r²SCAN gives triclinic K$_{4}$Co$_{3}$O$_{5}$ (#2) a net magnetic moment of 0.00 μB per atom.

r²SCAN predicts that orthorhombic HgIn$_{2}$Te$_{4}$ (#42) has a volume of 36.0 Å³ per atom. In the lab, HgIn2Te4 (I-4) shows a volume of 33.81 Å³/atom (diffraction).

r²SCAN predicts that rhombohedral Ta$_{5}$V$_{2}$C$_{6}$Si (#160) has a lattice constant a of 3.106 Å, a lattice constant c of 57.31 Å, a density of 11.51 g/cm³ and a mean distance to the nearest neighbour of 2.194 Å.

PW91 predicts that orthorhombic CsGeI$_{2}$Br (#47) (at 1 GPa) has a calculated smallest direct gap of 1.786 eV.

PBE+U gives Ba5V2SbO10 (Cm) a volume of 17.0 Å³ per atom.

LDA gives orthorhombic BaSrZrTiO$_{6}$ (#25) a static dielectric constant of 67.3.

GGA-PBE gives cubic Si$_{7}$C (#215) (+3% uniaxial strain along [001]) a volume of 17.8 Å³ per atom.

SevenNet-0 (machine-learned potential) gives Hg5Se2Te3 (C2) (-1.5% biaxial strain in the (001) plane) a volume of 34.2 Å³ per atom.

PBE+D3(BJ) predicts that SbNbAs2Cl2 (P3m1) has a density of 5.351 g/cm³, a mean distance to the nearest neighbour of 2.683 Å, a lattice constant a of 3.496 Å, a lattice constant c of 12.77 Å and a mean distance from the As site to its 3 nearest neighbours of 2.630 Å.

AM05 predicts that monoclinic In$_{2}$Au$_{3}$Sn$_{2}$ (#12) (on the lattice of In2Cu3Sn2) (remark: doubtful) has a density of states within about 0.2 eV of the Fermi level of 0.313 states/eV per atom.

LDA predicts that InGaAl2Se6 (Cm) ((001) biaxial strain, ε_∥ = +2.4%, ε_⊥ = 0) has an energy relative to the unstrained cell of 7.805 meV/atom and a mean in-plane stress, positive in tension of 1.997 GPa.

GGA-PBEsol gives InGaAl2N4 (P-42m) an elastic constant C33 of 244.1 GPa, an elastic constant C44 of 132.9 GPa, a Poisson's ratio (Hill average) of 0.279, a Vickers hardness (empirical estimate) of 14.01 GPa, a longitudinal speed of sound in a polycrystal of 7.656 km/s and a transverse speed of sound in a polycrystal of 4.236 km/s.